Simulation summary

vdW-DF3-opt2 predicts that Ru2TiSi (Fm-3m, No. 225) has an E_form of -0.87 eV per atom. RPBE predicts that PrNi (Cmcm) has an E_form of -0.29 eV per atom. Experiment gives it a formation enthalpy of -56.2 kJ/mol, or -0.291 eV/atom (298 K, high temperature calorimetry). B3LYP predicts that SrBi2O6 (P-31m, No. 162) has an E_form of -1.36 eV per atom. rev-vdW-DF2 gives 2H-ZnS an E_form of -0.85 eV per atom. Experimentally, ZnS (F-43m) has a formation enthalpy of -205.98 kJ/mol (298 K, more stable of two crystalline forms). r2SCAN-L gives B2 ZrRu (Pm-3m, No. 221) an E_form of -0.68 eV per atom. Measurements on it find a formation enthalpy of -137 kJ/mol, or -0.712 eV/atom (calorimetry). DFT (PBE) gives Os2Si3 (Pbcn, No. 60) an E_form of -0.43 eV per atom. When Os2Si3 (Pbcn) is measured, the formation enthalpy is -49.5 kcal/mol (298 K). B3LYP gives D023 HfAl3 (I4/mmm) an E_form of -0.46 eV per atom. When HfAl3 (I4/mmm) is measured, the formation enthalpy is -148 kJ/mol, or -0.3835 eV/atom (powder, 300 K, high-temperature direct drop calorimetry). optB86b-vdW gives Ba2GaSe4 (P2_1/c, No. 14) an E_form of -1.49 eV per atom. HSE06 hybrid DFT gives tetragonal TlSe (I4/mcm, No. 140) an E_form of -0.34 eV per atom. In experiments on TlSe (I4/mcm), the formation enthalpy is -0.317 eV/atom (tetragonal, 298 K). B3LYP predicts that tetragonal scheelite BiVO4 (I41/a) has an E_form of -2.08 eV per atom. SCAN predicts that B1 CeN has an E_form of -1.71 eV per atom. Measurements on it find a formation enthalpy of -331 kJ/mol (298 K). revPBE+D3 predicts that MgS (F-43m, No. 216) has an E_form of -1.46 eV per atom. As measured, MgS (Fm-3m) has a formation enthalpy of -84.39 kcal/mol (298 K). HSE06 hybrid DFT predicts that cubic Ag3PO4 has an E_form of -1.16 eV per atom. In the lab, it shows a formation enthalpy of -988.31 kJ/mol. PBE+D3 gives CaCu5-type LaNi5 an E_form of -0.27 eV per atom. As measured, it has a formation enthalpy of -157.8 kJ/mol (298 K, direct reaction calorimetry). DFT-LDA gives B2 ScAl (Pm-3m) an E_form of -0.49 eV per atom. B3LYP predicts that H4B2O4 (P2_1/c, No. 14) (remark: it relaxed far from the starting structure) has an E_form of -1.47 eV per atom. In the lab, H4B2O4 (phase not stated) shows a formation enthalpy of -1410 kJ/mol, or -1.461 eV/atom (single crystal, 298.15 K, solution reaction calorimetry). DFT (PBE) predicts that Ce3Pd3Bi4 (I-43d, No. 220) has an E_form of -0.79 eV per atom. BEEF-vdW, with its ensemble's spread predicts that rock-salt AgF (Fm-3m, No. 225) has an E_form of -1.10 eV per atom. Experimentally, it has a formation enthalpy of -48.5 kcal/mol (NaCl type, 298 K). BEEF-vdW predicts that Zn2P2S6 (C2/m, No. 12) has an E_form of -0.42 eV per atom. revPBE+D3 gives ilmenite NaBiO3 (R-3) an E_form of -1.18 eV per atom. vdW-DF-cx predicts that B2 PdAl (Pm-3m, No. 221) has an E_form of -0.88 eV per atom. In experiments on PdAl (phase not stated), the formation enthalpy is -180 kJ/mol. BLYP gives ZrGeTe4 (Cmc2_1, No. 36) (remark: it relaxed far from the starting structure) an E_form of -0.52 eV per atom. BLYP gives K2Mg(CO3)2 (R-3m, No. 166) an E_form of -1.94 eV per atom. RPA gives PdGa (P213) (on the r2SCAN structure) an E_form of -0.72 eV per atom. In the lab, it shows a formation enthalpy of -143.2 kJ/mol (powder, direct synthesis calorimetry).